{"formula": "SrZrO3", "sg": "Pnma", "case": "(001) surface, 5.8 Å film", "xc": "HSE06@PBE", "conduction band minimum below the vacuum level [eV]": 1.69}
{"formula": "rhombohedral KYS2 (11-20) surface", "sg": "R-3m, rhombohedral", "case": "slab thickness = 8.1 Å", "xc": "HSE06", "conduction band minimum below the vacuum level [eV]": 1.80}
{"formula": "tetragonal Pb2SnTiO6 (100) surface", "sg": "I4/m, tetragonal", "case": "slab thickness = 11.4 Å", "xc": "LAK", "conduction band minimum below the vacuum level [eV]": 3.74}
{"formula": "hexagonal CdTe (10-10) surface", "case": "slab thickness = 7.9 Å", "xc": "PBE", "conduction band minimum below the vacuum level [eV]": 3.75, "experiment": "CdTe (cubic, F-43m): electron affinity 4.28 eV"}
{"formula": "rhombohedral NaLaO2 (11-20) surface", "sg": "R-3m, rhombohedral", "case": "slab thickness = 5.4 Å", "xc": "HSE06@PBE", "conduction band minimum below the vacuum level [eV]": 1.33}
{"formula": "ilmenite LiNbO3 (0001) surface", "case": "slab thickness = 18.5 Å", "xc": "vdW-DF", "conduction band minimum below the vacuum level [eV]": 2.78, "experiment": "LiNbO3 (R3c): electron affinity 1.5 eV"}
{"formula": "tetragonal Li4NH (110) surface", "sg": "I4_1/a, tetragonal", "case": "slab thickness = 3.4 Å", "xc": "HSE06@PBE", "conduction band minimum below the vacuum level [eV]": 1.34}
{"formula": "Rb4PdPtC4", "sg": "C2/m", "case": "(010) surface, 10.7 Å film", "xc": "PBEsol", "conduction band minimum below the vacuum level [eV]": 1.21}
{"formula": "monoclinic In3Ga3Se4Te2", "sg": "Cm, monoclinic", "case": "freestanding sheet, 2-layer", "xc": "PBE+D3(BJ)", "remark": "doubtful", "conduction band minimum below the vacuum level [eV]": 4.31}
{"formula": "orthorhombic GeS", "sg": "Pnma, orthorhombic", "case": "freestanding sheet, 5-layer", "xc": "HSE06@PBE", "conduction band minimum below the vacuum level [eV]": 3.32, "experiment": "GeS (Pnma): electron affinity 4.11 eV (photoemission ionisation energy minus band gap)"}
{"formula": "AlN", "case": "(11-20) film, about 8 Å thick, with Sc for the outermost Al", "xc": "vdW-DF-cx", "conduction band minimum below the vacuum level [eV]": 1.19}
{"formula": "monoclinic PbCdI4", "sg": "P2/m, monoclinic", "case": "freestanding sheet, 2-layer", "xc": "LDA", "conduction band minimum below the vacuum level [eV]": 4.32}
{"formula": "trigonal ordered Si0.5Ge0.25Sn0.25 (11-20) surface", "sg": "P3m1, trigonal", "case": "4.1 Å thick hydrogen-passivated film", "xc": "rVV10", "conduction band minimum below the vacuum level [eV]": 2.86}
{"formula": "orthorhombic GaSbP2 (010) surface", "sg": "Ima2, orthorhombic", "case": "slab thickness = 9.6 Å", "xc": "PBEsol", "conduction band minimum below the vacuum level [eV]": 4.03}
{"formula": "ordered GaP0.5As0.5", "case": "slab cut parallel to the (100) plane, t_film ≈ 8 Å, surface ∥ parent {11-20}_hex, Sb replacing the outermost As", "xc": "TPSS", "conduction band minimum below the vacuum level [eV]": 3.71}
{"formula": "PbHgS2", "sg": "R3m", "case": "(11-20) surface, 4.1 Å film", "xc": "r2SCAN", "conduction band minimum below the vacuum level [eV]": 3.23}
{"formula": "orthorhombic Zn3SO2 (110) surface", "sg": "Cmc2_1, orthorhombic", "case": "slab thickness = 5.2 Å", "xc": "PBE", "conduction band minimum below the vacuum level [eV]": 4.28}
{"formula": "GaAlN2", "sg": "P3m1", "case": "(11-20) surface, 7.9 Å film", "xc": "PBE+D3(BJ)", "conduction band minimum below the vacuum level [eV]": 3.49}
{"formula": "rhombohedral AuCu3O2 (0001) surface", "sg": "R-3m, rhombohedral", "case": "slab thickness = 8.7 Å", "xc": "WC", "conduction band minimum below the vacuum level [eV]": 5.21}
{"formula": "BiSbSe3", "sg": "R3m", "case": "sheet, 2 layers", "xc": "rev-vdW-DF2", "remark": "doubtful", "conduction band minimum below the vacuum level [eV]": 5.24}
{"formula": "monoclinic ordered Hf0.5Ti0.5O2 (010) surface", "sg": "Pc, monoclinic", "case": "slab thickness = 5.3 Å", "xc": "LAK", "conduction band minimum below the vacuum level [eV]": 4.14}
{"formula": "orthorhombic ordered Ge0.25Si0.75 (110) surface", "sg": "Pmma, orthorhombic", "case": "4.1 Å thick hydrogen-passivated film", "xc": "SCAN", "conduction band minimum below the vacuum level [eV]": 3.03}
{"formula": "In2GaSb3", "sg": "Imm2", "case": "(010) surface, 6.9 Å film", "xc": "HSE06", "conduction band minimum below the vacuum level [eV]": 4.23}
{"formula": "2H-SnS2", "sg": "P-3m1, trigonal", "case": "freestanding sheet, 2-layer", "xc": "r2SCAN+D3(BJ)", "conduction band minimum below the vacuum level [eV]": 5.18, "experiment": "SnS2 (P-3m1): electron affinity 4.16 eV (single crystal, 300 K, slight surface contamination, possible band bending, XPS and IPES)"}
{"formula": "monoclinic Al4PAsSb2 (010) surface", "sg": "Cm, monoclinic", "case": "slab thickness = 6.2 Å", "xc": "HSE06", "remark": "doubtful: the step to a band edge, which was taken from another method's bands, may not hold here", "conduction band minimum below the vacuum level [eV]": 4.81}
{"formula": "hexagonal ordered MgCl1.5Br0.5 (11-20) surface", "sg": "P-6m2, hexagonal", "case": "slab thickness = 6.5 Å", "xc": "HSE03", "conduction band minimum below the vacuum level [eV]": 3.32}
{"formula": "cubic SnF2 (111) surface", "sg": "Fm-3m, cubic", "case": "slab thickness = 6.7 Å", "xc": "HSE06@PBE", "conduction band minimum below the vacuum level [eV]": 1.49}
{"formula": "monoclinic ordered Sn0.5Ge0.5Te (010) surface", "sg": "Cm, monoclinic", "case": "slab thickness = 6.5 Å", "xc": "HSE06", "conduction band minimum below the vacuum level [eV]": 4.11}
{"formula": "wurtzite InP (10-10) surface", "sg": "P6_3mc, hexagonal", "case": "slab thickness = 14.2 Å", "xc": "RPBE+D3", "conduction band minimum below the vacuum level [eV]": 3.86, "experiment": "InP (F-43m): electron affinity 4.4 eV (300 K)"}
{"formula": "MgTe", "sg": "F-43m", "case": "(110) surface, 6.9 Å film", "xc": "r2SCAN", "conduction band minimum below the vacuum level [eV]": 3.20}
{"formula": "monoclinic Ag2AlGaAs2I2 (100) surface", "sg": "C2, monoclinic", "case": "slab thickness = 6.1 Å", "xc": "HSE06@PBE", "conduction band minimum below the vacuum level [eV]": 3.36}
{"formula": "tetragonal AuBr", "sg": "P4_2/ncm, tetragonal", "case": "freestanding sheet, 1 ML", "xc": "r2SCAN+D3(BJ)", "conduction band minimum below the vacuum level [eV]": 3.21}